Simulation summary

Calculations on C₁₀H₈Br₂Fe (P2₁) with HSE06 hybrid DFT yield a calculated electronic band gap of 4.81 eV.
Calculations on UTl₂F₈ (I4/mmm) with HSE06 hybrid DFT yield a calculated electronic band gap of 2.76 eV.
Calculations on Zr2PSe2 (R-3m) with r2SCAN+rVV10 yield a calculated electronic band gap of 0.00 eV.
Calculations on BaCo2S3 (Cmcm) with HSE06 hybrid DFT yield a calculated electronic band gap of 1.89 eV.
With HSE06 hybrid DFT, we obtain for AgLa₅Te₈ (I4̄) a calculated electronic band gap of 1.59 eV.
With HSE06 hybrid DFT, we obtain for Ce2Np2S7 (Imm2) a calculated electronic band gap of 0.85 eV.
With HSE06 hybrid DFT, we obtain for FeNi₂Se₄ (C2/m) a calculated electronic band gap of 0.00 eV. Measurements on it find a band gap of 0 eV (metallic, no gap).
With HSE06 hybrid DFT, we obtain for Li5TaO5 (C2/m) a calculated electronic band gap of 5.40 eV.
Calculations on PuNp₂U₃N₆ (C2/m) with HSE06 hybrid DFT yield a calculated electronic band gap of 0.00 eV.
Calculations on NiFeP₆ (C2/m) with HSE06 hybrid DFT yield a calculated electronic band gap of 0.00 eV.
With HSE06 hybrid DFT, we obtain for Ru₄Ti₃Si (R3̄m) a calculated electronic band gap of 0.48 eV.
Calculations on UCu₃K₂S₅ (Cmcm) with HSE06 hybrid DFT yield a calculated electronic band gap of 0.00 eV.